TaGeSi (space group Fdd2, no. 43), under uniaxial strain of +1.5% in the [100] direction by GGA-PBEsol => density of states within about 0.2 eV of the Fermi level 0.357 states/eV per atom, energy relative to the unstrained cell 3.357 meV/atom, uniaxial stress, positive in tension 4.574 GPa
C40 tantalum disilicide (space group P6222, no. 180) by rSCAN => density of states within about 0.2 eV of the Fermi level 0.343 states/eV per atom
MnVS4 (space group Cmmm) by GGA-PBE (remark: doubtful) => density of states within about 0.2 eV of the Fermi level 0.670 states/eV per atom, spin polarisation near the Fermi level -28.35 %, largest spin moment on one atom 2.365 μB
GaSrNO2 (space group P4/mmm, no. 123) by r²SCAN => density of states within about 0.2 eV of the Fermi level 1.002 states/eV per atom
CoFeSi4 (space group R-3m, no. 166) by GGA-PBEsol => density of states within about 0.2 eV of the Fermi level 0.601 states/eV per atom
1T-PtSe2 (space group P-3m1), -2% biaxial strain in the (0001) plane by LDA => density of states within about 0.2 eV of the Fermi level 0.256 states/eV per atom, mean Fermi velocity 4.613 10⁵ m/s
TaAlSe2Te2, ultrathin sheet, uniaxially strained by +3% along a shortest lattice vector by GGA-PBE => density of states within about 0.2 eV of the Fermi level 0.245 states/eV per atom, uniaxial stress, positive in tension 0.127 N/m
Bi2YbO4Cl (space group P4/mmm, no. 123) by GGA-PBE => density of states within about 0.2 eV of the Fermi level 0.593 states/eV per atom
Fe5Co4Pd (space group P4/m), -2.4% uniaxial strain along [110] by RPBE => density of states within about 0.2 eV of the Fermi level 0.731 states/eV per atom, spin polarisation near the Fermi level -56.66 %, largest spin moment on one atom 2.715 μB
VTiGe4 (space group F222, no. 22) by SCAN => density of states within about 0.2 eV of the Fermi level 0.432 states/eV per atom
NbZrCN (space group P4/mmm) by AM05 => density of states within about 0.2 eV of the Fermi level 0.357 states/eV per atom, mean Fermi velocity 7.907 10⁵ m/s
RhHfGe (space group P-62m, no. 189), +1.5% equibiaxial strain in (0001) by GGA-PBEsol => density of states within about 0.2 eV of the Fermi level 0.747 states/eV per atom, energy relative to the unstrained cell 4.621 meV/atom, mean in-plane stress, positive in tension 3.197 GPa
SiGe2C (space group P-4m2), +0.5% uniaxial strain along [100] by optB88-vdW => density of states within about 0.2 eV of the Fermi level 0.061 states/eV per atom, energy relative to the unstrained cell 0.229 meV/atom, uniaxial stress, positive in tension 0.845 GPa
SrCoO3 (space group Pm-3m), on the lattice of SrSnO3 by GGA-PBEsol => density of states within about 0.2 eV of the Fermi level 0.816 states/eV per atom, spin polarisation near the Fermi level -68.77 %, largest spin moment on one atom 2.329 μB [expt.: SrCoO3 (cubic perovskite, Pm-3m): ordered moment = 2.5 μB (single crystal, for Co, high-pressure synthesis)]
Ge2Fe2O5 (space group P-3m1, no. 164) by PBE+U => density of states within about 0.2 eV of the Fermi level 0.408 states/eV per atom, spin polarisation near the Fermi level -44.38 %, largest spin moment on one atom 3.675 μB
Pb4As (space group I4/mmm, no. 139), strained +4.5% in shear between [100] and [001] by revTPSS => density of states within about 0.2 eV of the Fermi level 0.494 states/eV per atom
WVO5 (space group I4mm, no. 107), at 6 GPa by GGA-PBE => density of states within about 0.2 eV of the Fermi level 0.310 states/eV per atom
ordered Si0.5Sn0.5 (space group P3m1, no. 156) by r²SCAN => density of states within about 0.2 eV of the Fermi level 0.150 states/eV per atom
Co2WMoTa4 (space group P4/mmm, no. 123), (110) plane strained biaxially by +2.25%, remaining dimensions unchanged by GGA-PBE => density of states within about 0.2 eV of the Fermi level 0.604 states/eV per atom, spin polarisation near the Fermi level 55.90 %, largest spin moment on one atom 1.162 μB, energy relative to the unstrained cell 23.39 meV/atom, mean in-plane stress, positive in tension 10.21 GPa
Pt2Mo-type VNi2 (space group Immm) by GGA-PBEsol => density of states within about 0.2 eV of the Fermi level 0.842 states/eV per atom, mean Fermi velocity 3.528 10⁵ m/s
AuTh (space group Cmcm, no. 63), +3% equibiaxial strain in (001) by GGA-PBEsol => density of states within about 0.2 eV of the Fermi level 1.043 states/eV per atom, energy relative to the unstrained cell 13.85 meV/atom, mean in-plane stress, positive in tension 2.693 GPa
ZrN (space group Fm-3m), on the lattice of NbN by GGA-PBEsol => density of states within about 0.2 eV of the Fermi level 0.285 states/eV per atom, shear modulus (Hill average) 210.9 GPa, Young's modulus (Hill average) 544.7 GPa, elastic constant C11 974.8 GPa, elastic constant C12 165.9 GPa, elastic constant C44 132.0 GPa [expt.: unstrained ZrN (Fm-3m): shear modulus = 160 GPa, C11 = 471 GPa (295 K, neutron scattering), C12 = 88 GPa (295 K, neutron scattering), C44 = 138 GPa (295 K, neutron scattering); unstrained ZrN (fcc, Fm-3m): Young's modulus = 510 GPa]
FeRuBi2O6 (space group R3, no. 146), +1% equibiaxial strain in (0001) by GGA-PBEsol (remark: doubtful: the average over energy may be far from the value at the Fermi level itself, and can even change the other way) => density of states within about 0.2 eV of the Fermi level 0.667 states/eV per atom
Co4N (space group Pm-3m), +1.12% shear strain between [001] and [110] by GGA-PBE => density of states within about 0.2 eV of the Fermi level 1.327 states/eV per atom, spin polarisation near the Fermi level -81.02 %, largest spin moment on one atom 1.946 μB, energy relative to the unstrained cell 0.296 meV/atom, shear stress 0.877 GPa [expt.: Co4N (Pm-3m): ordered moment = 1.75 μB (film, for Co, 17 K, polarised neutron reflectivity at 0.5 T)]
B2 CoFe (space group Pm-3m) by LDA => density of states within about 0.2 eV of the Fermi level 0.850 states/eV per atom, mean Fermi velocity 3.379 10⁵ m/s, spin polarisation near the Fermi level -61.01 %, shear modulus (Hill average) 98.94 GPa, Young's modulus (Hill average) 260.2 GPa, elastic constant C11 305.0 GPa
PbHgAuP2 (space group Cm, no. 8), under uniaxial strain of -1.2% in the [001] direction by GGA-PBEsol => density of states within about 0.2 eV of the Fermi level 0.343 states/eV per atom, energy relative to the unstrained cell 0.466 meV/atom, uniaxial stress, positive in tension -0.531 GPa
RuCu2Al (space group F-43m) by LAK => density of states within about 0.2 eV of the Fermi level 0.372 states/eV per atom, mean Fermi velocity 4.978 10⁵ m/s
AgLa2Ge3Si3 (space group Amm2, no. 38) by revPBE => density of states within about 0.2 eV of the Fermi level 0.314 states/eV per atom
SnZrSe2Te2 (space group P-6m2, no. 187), at 3 GPa by PBE+D3(BJ) => density of states within about 0.2 eV of the Fermi level 0.431 states/eV per atom
CuCoSi2 (space group Pmc21, no. 26), (001) plane strained biaxially by +2%, remaining dimensions unchanged by GGA-PBEsol => density of states within about 0.2 eV of the Fermi level 0.324 states/eV per atom, energy relative to the unstrained cell 10.52 meV/atom, mean in-plane stress, positive in tension 6.402 GPa
MoTi3Si3Ge (space group Pm, no. 6), under uniaxial strain of -1% in the [100] direction by r²SCAN => density of states within about 0.2 eV of the Fermi level 0.504 states/eV per atom, energy relative to the unstrained cell 0.758 meV/atom, uniaxial stress, positive in tension -1.439 GPa
ordered Cd0.5Zn0.5O (space group R-3m, no. 166) by GGA-PBEsol => density of states within about 0.2 eV of the Fermi level 0.014 states/eV per atom, shear modulus (Hill average) 50.79 GPa, Young's modulus (Hill average) 138.1 GPa, energy relative to the R3m structure 10.26 meV/atom, Poisson's ratio (Hill average) 0.359, longitudinal speed of sound in a polycrystal 5.465 km/s